Calculated properties

## 1T'-TaTe2, -2% uniaxial strain along [100]
PBE+D3(BJ) results
lattice constant a: 14.21 Å
lattice constant b: 3.628 Å
lattice constant c: 9.258 Å
density: 9.678 g/cm³
mean distance to the nearest neighbour: 2.736 Å
shortest distance from Ta to its first shell of neighbours: 2.669 Å
measured: TaTe2 (C2/m): a = 14.76, b = 3.63, c = 9.32 Å (X-ray diffraction at room temperature, on the paper's own axes); unstrained TaTe2 (C2/m): density 9.4 g/cm³

## Bi2NiPd [P-3m1]
GGA-PBE results
lattice constant a: 4.251 Å
lattice constant c: 5.521 Å
density: 11.21 g/cm³
mean distance to the nearest neighbour: 2.763 Å

## Ga3Al3N5P [P3m1], +1% uniaxial strain along [1-100]
GGA-PBE results
lattice constant a: 3.289 Å
lattice constant c: 16.15 Å
density: 4.319 g/cm³
mean distance to the nearest neighbour: 1.977 Å
shortest distance from P to its first shell of neighbours: 2.224 Å
longest distance from P to its first shell of neighbours: 2.390 Å

## CdSn3S4 [P4mm]
rev-vdW-DF2 results
lattice constant a: 7.045 Å
lattice constant c: 3.993 Å
density: 5.000 g/cm³
mean distance to the nearest neighbour: 2.656 Å
shortest distance from Cd to its first shell of neighbours: 2.582 Å
longest distance from Cd to its first shell of neighbours: 2.582 Å